Simulation summary

Al3B5N8 (P3m1); PBE+D4; DOS within ~0.4 eV of EF: 0.169 states/eV per atom
Ni₈GeSi₇ (Cm), (001) in-plane biaxial strain of +1.6%; BLYP; calculated band gap Eg: 0.00 eV
InAl₂P₃ (P3m1), uniaxial [11̄00] strain of +2%; GFN1-xTB (tight binding); volume per atom: 23.3 Å^3/atom
trigonal tellurium; r²SCAN (remark: without LO-TO splitting); maximum zone-center phonon frequency (no LO-TO splitting): 143 cm-1 [lab value: highest zone-centre phonon 142 cm⁻¹ (Raman)]
aluminium nitride, cell parameters taken from GaN; PBE; C33: 284.9 GPa; C44: 101.8 GPa; Poisson's ratio νH in the Hill approximation: 0.155; aggregate compressional wave velocity VP: 9.812 km s⁻¹; S-wave velocity of the polycrystalline material: 6.270 km s⁻¹; ΘD (elastic): 901.9 K [lab value: unstrained AlN (P63mc): Poisson's ratio 0.24 (ceramic, 298 K, hot-pressed), longitudinal speed of sound 10500 m/s (ceramic), transverse speed of sound 6.4 km/s (from the single-crystal elastic constants); unstrained AlN (wurtzite, P63mc): C33 389 GPa (298 K), C44 125 GPa (298 K), Debye temperature 1150 K]
MgZnCr2O8 (P2); PET-OMat-S (machine-learned potential); lowest Γ-point phonon frequency excluding acoustic modes (imaginary reported as negative): 20.77 cm-1
RuRh (R3̄m), (112̄0) in-plane biaxial strain of -2.25%; PBE; mean magnitude of the group velocity on the Fermi surface: 6.004 10⁵ m/s; ΔE vs. the undeformed cell: 29.13 meV atom⁻¹; average in-plane stress (tensile positive): -15.21 GPa
InBP₂ (P3m1), uniaxial [0001] strain of +3%; r²SCAN; cell parameter a: 3.620 Å; unit-cell parameter c: 6.506 Å; mass per unit volume: 4.218 g/cm^3; mean distance to the closest neighbouring atom: 2.153 Å; shortest B–neighbor distance in the first coordination shell: 1.985 Å; longest B bond length in the first coordination shell: 2.186 Å
CoPdNi₂ (Pmm2), +2.4% equibiaxial strain in (010), other strain components zero; PBEsol (remark: doubtful); ΔE vs. the undeformed cell: 18.68 meV atom⁻¹
SiC₇ (P4̄3m), (001) in-plane biaxial strain of +2.4%; PBEsol; volume per atom: 7.1 Å^3/atom
FeNbS₄ (P6̄m2), (0001) in-plane biaxial strain of +4.5%; vdW-DF2; DOS within ~0.2 eV of EF: 0.819 states/eV per atom; near-EF spin polarization: -26.27 %; maximum local spin moment: 1.825 μ_B
In3PAsSb (P3m1); r²SCAN; volume per atom: 29.7 Å^3/atom